First-principles data

Formula, Symmetry, Method, Calculated band gap [eV], observed
LuGaO2, P63/mmc, r²SCAN, 1.63, -
LaTa8N, I4/mmm, r²SCAN, 0.00, -
BiF6NaTl2, "C2/m, monoclinic", r²SCAN+rVV10, 4.31, -
B8 aluminum arsenide, -, r²SCAN, 0.00, "AlAs (zincblende, F-43m): band gap = 2.15 eV (300 K, indirect)"
BiFe2KO5, "P3, trigonal", r²SCAN+U, 2.27, "BiFe2KO5 (orthorhombic, brownmillerite family, Pna21): band gap = 1.59 eV (direct)"
magnesium silicon nitride, "R-3m, rhombohedral", HSE06, 5.79, "MgSiN2 (wurtzite-type superstructure, orthorhombic, Pna21): band gap = 5.6 eV (powder, X-ray absorption and emission spectroscopy)"
AuLu2NaTe4, "R3m, rhombohedral", HSE06, 1.59, -
CuP2S6Tl, "R3, rhombohedral", HSE06, 1.60, -
Cs2HgSnPo4, P4/nbm, HSE06, 0.79, -
FeP2O6, C2/c, r²SCAN+U, 3.16, -
AgAuPS3, "C2, monoclinic", HSE06, 1.61, -
silver bismuth disulfide, "Fd-3m, cubic", PBEsol, 0.67, AgBiS2 (phase not stated): optical gap = 0.9 eV (reflectivity)
Co2Y4Zn3, "P2/m, monoclinic", r²SCAN, 0.00, -
Li2Se3Sn, "Cc, monoclinic", HSE06, 2.17, -
NbS4, "C2/c, monoclinic", HSEsol, 1.23, -
Li3NaO8S2, "C2/m, monoclinic", HSE06, 7.84, -